DFT results

orthorhombic MnPtNi2 (space group Pmmm, #47), +1% uniaxial strain along [001] / DFT-PBE / volume per atom 12.9 Å3/atom
SnYSbTe4, atomically thin sheet, on the lattice of SnBiSbTe4 / revTPSS (remark: doubtful) / valence band maximum below the vacuum level 5.96 eV
BiSbTe3 (space group R3m) / rev-vdW-DF2 (remark: doubtful: the gap is so narrow that the bands may be crossed or inverted) / calculated band-gap energy 0.11 eV
monoclinic PdPt2Co3O6 (space group C2/m, #12), +2.4% biaxial strain in the (001) plane / DFT-PBEsol / volume per atom 10.4 Å3/atom
LuInScAlO6 (space group R3) / DFT (r2SCAN) / enthalpy of formation -3.16 eV/atom
hexagonal boron phosphide (space group P-6m2, #187), +1% biaxial strain in the (0001) plane / rev-vdW-DF2 / effective mass of electrons 0.34 m0; vs expt.: unstrained BP (zincblende, F-43m): electron mass 0.67 m_e (300 K)
orthorhombic AuGa8Sb (space group C222, #21) / PET-OMat-S (machine-learned potential) / lowest optical phonon frequency at Γ (imaginary shown as negative) 25.70 cm-1
HfNbN2 (space group P2/m) / AM05 (remark: doubtful: it includes the strain energy of another functional's geometry) / energy relative to the ordered C2/m structure 40.76 meV per atom
ilmenite-type manganese(II) titanate, -1.5% biaxial strain in the (0001) plane / PET-OMat-S (machine-learned potential) / total energy per atom referenced to zero strain 5.547 meV per atom / avg. in-plane stress (+ = tension) -5.329 GPa
MgFeO2 (space group R-3m), +0.8% biaxial strain in the (0001) plane / DFT-PBEsol / strain along the (0001) plane normal -0.631 %
orthorhombic TiGeO4 (space group Pmmm, #47) / PET-MAD-S 1.6 (machine-learned potential) / volume per atom 9.9 Å3/atom
orthorhombic Ni2SbAsO6 (space group Cmcm, #63) / DFT (r2SCAN) / highest spin magnetic moment among all atomic sites 1.680 μB
NiCo5Pd2 (space group P3m1), +3% biaxial strain in the (0001) plane / DFT (LDA) / lattice parameter along the a axis 2.610 Å / c 15.82 Å / density 10.08 g/cm³ / ⟨d_NN⟩ 2.434 Å / shortest Co–neighbor distance in the first coordination shell 2.377 Å / maximum first-shell Co–neighbour separation r_max 2.610 Å
Al3FeCo2Ni2 (space group I4mm) / EAM (force field) / volume per atom 12.7 Å3/atom
trigonal PdCuIn (space group P3m1, #156) / RPBE / volume per atom 17.0 Å3/atom
CaO2 (space group I4/mmm) / PBE+D4 (remark: doubtful) / hole conductivity effective mass (directional harmonic mean) 1.998 m0
monoclinic SnWO5 (space group Pc, #7) / DFT-PBE / volume per atom 14.2 Å3/atom
trigonal ZrMoN2 (space group P3m1, #156) / DFT (LDA) / density of electronic states g(E) within roughly 0.4 eV on either side of the Fermi level 0.398 states/eV per atom
RuIrBr6 (space group P-31m) / PBE+D3(BJ) (remark: doubtful) / density of electronic states g(E) within roughly 0.2 eV on either side of the Fermi level 0.268 states/eV per atom
orthorhombic WSnS4 (space group Imma, #74) / PET-OMat-S (machine-learned potential) / volume per atom 23.7 Å3/atom
tetragonal SiHfO4 (space group P4/nbm, #125) / DFT-PBEsol / volume per atom 9.5 Å3/atom; vs expt.: SiHfO4 (I41/amd): volume 10.73 Å³/atom (diffraction)
Zr2CN (space group R-3m), +1% biaxial strain in the (0001) plane / LAK / density of electronic states g(E) within roughly 0.2 eV on either side of the Fermi level 0.238 states/eV per atom / Fermi velocity averaged over the Fermi surface 8.552 10⁵ m/s
monoclinic GaAlAsP (space group Cm, #8), -1.5% uniaxial strain along [100] / GFN1-xTB (tight binding) / total energy per atom referenced to zero strain 1.418 meV per atom / uniaxial stress σ (positive in tension) -1.369 GPa
cubic dititanium carbide, -1% biaxial strain in the (001) plane / DFT-PBE / calculated band-gap energy 0.00 eV